At the DFT (PBEsol) level, Zr3Ti3Ta2N2 in Fmmm shows a volume per atom of 16 A^3/atom.
According to DFT (r2SCAN), hexagonal Al6 Au1 Cu1 La6 Si4 in P-62m, no. 189 ((0001) plane strained biaxially by +1.5%) has a volume per atom of 23 A^3/atom.
At the hybrid DFT (HSE06) level, Al5Ga2P6As in R3m (at 4 GPa) shows a volume per atom of 20 A^3/atom.
According to optB88-vdW, BaAlGeF in P4/nmm has a volume per atom of 22 A^3/atom.
According to DFT (PBEsol), CuTa2O6 in P-421m has a volume per atom of 11 A^3/atom.
According to DFT (PBEsol), YAP (yttrium orthoaluminate) ((001) plane strained biaxially by +0.5%) has a volume per atom of 10 A^3/atom. Experimentally, unstrained YAlO3 (P63/mmc) has a volume of 12.34 Å³/atom (diffraction).
At the DFT (r2SCAN) level, cubic Mg1 Pd2 Zr1 in Fm-3m, no. 225 shows a volume per atom of 17 A^3/atom.
According to DFT-LDA, cubic Fe1 Ni3 S4 in P-43m, no. 215 has a volume per atom of 15 A^3/atom.
At the MACE-MPA-0 (machine-learned potential) level, tetragonal ordered Fe<sub>2</sub>NiIn<sub>0.5</sub>Ga<sub>0.5</sub> in P-4m2, no. 115 shows a volume per atom of 13 A^3/atom.
According to PET-OMat-S (machine-learned potential), tetragonal Ge2 Ni2 U1 in I4/mmm, no. 139 (remark: not the ground state) has a volume per atom of 16 A^3/atom. In experiments on it, the volume is 15.96 Å³/atom (diffraction).
At the DFT (r2SCAN) level, orthorhombic Co2 Cr2 Nb3 V1 in Cmcm, no. 63 shows a volume per atom of 14 A^3/atom.
At the sX-LDA level, hexagonal As1 Bi1 K4 Na2 in P-6m2, no. 187 shows a volume per atom of 34 A^3/atom.